In1 Y3 (space group P4/mmm, No. 123) | PBEsol | room-temperature resistivity 80.1 μΩ·cm
Ca2 Ga1 Sc3 Te8 (space group Pm, No. 6), on the lattice of Ca2Al3GaTe8 | HSE06 | calculated bandgap energy 1.64 eV
Mg2 S3 Te2 Zn3 (space group R3m, No. 160) | PET-OMAD-S (machine-learned potential) | bulk modulus K 53 GPa
Dy2 Ni2 Te1 (space group P-6m2, No. 187) | PET-OMat-S (machine-learned potential) | shear modulus (VRH average) 24.78 GPa | Young's modulus (Voigt–Reuss–Hill average) 67.25 GPa | elastic stiffness coefficient c11 105.0 GPa | elastic stiffness coefficient c12 75.21 GPa | elastic stiffness coefficient c13 54.31 GPa | elastic stiffness coefficient c33 127.8 GPa
Mo1 Ta4 Ti1 (space group P-1, No. 2) | N12 | calculated bandgap energy 0.00 eV
Au4 Sc1 Sn1 (space group P6/mmm, No. 191) | HSEsol | volume per atom 18.8 Å3/atom
VWRuC (space group P-6m2) | r2SCAN | volume per atom 12.1 Å3/atom
Be4 Cd1 Mg1 Te6 (space group P3, No. 143) | GW (G0W0@PBEsol) | calculated bandgap energy 2.94 eV
Ag1 F6 Te1 (space group Fm-3m, No. 225) | PBEsol | bulk modulus K 46 GPa
Ag1 Pd1 Rh1 Zr1 (space group Pmmm, No. 47) | PBEsol | calculated bandgap energy 0.00 eV
Ruddlesden-Popper distrontium titanate | r2SCAN+D3(BJ)-ATM | volume per atom 13.5 Å3/atom [measured: volume = 13.58 Å³/atom (diffraction)]
Al1 La1 Pd1 (space group P-6m2, No. 187) | PBEsol | elastic stiffness coefficient c13 60.69 GPa | elastic stiffness coefficient c33 71.67 GPa | elastic stiffness coefficient c44 18.98 GPa | isotropically averaged Drude plasma energy 4.562 eV | intraband plasma frequency ω_p (E ∥ ab) 4.764 eV | Drude plasma energy ħω_p along the c axis 4.128 eV
3R-niobium(IV) selenide | optB88-vdW (remark: without LO-TO splitting) | maximum zone-center phonon frequency (no LO-TO splitting) 271 1/cm
Mo2 N1 Zr1 (space group Cmmm, No. 65), on the lattice of Hf2ZrN | HISS | DOS within ~0.2 eV of E_F 0.754 states/eV per atom | average Fermi velocity 3.307 10⁵ m/s
S3 Se1 Te2 Zr3 (space group Cm, No. 8), -3% biaxial strain in the (001) plane | r2SCAN+D3(BJ) | strain energy per atom 23.15 meV atom⁻¹ | ⟨σ_∥⟩ (tension positive) -4.839 GPa
S7 Se3 Sn3 Ti2 (space group P3m1, No. 156), +1.5% uniaxial strain along [11-20], other dimensions held | rVV10 (remark: doubtful: the cells may differ in a second way, such as a distortion that only some of them made, so their differences needn't come from the stated change) | average nearest-neighbour interatomic distance 2.567 Å | smallest first-neighbour distance of sulfur 2.452 Å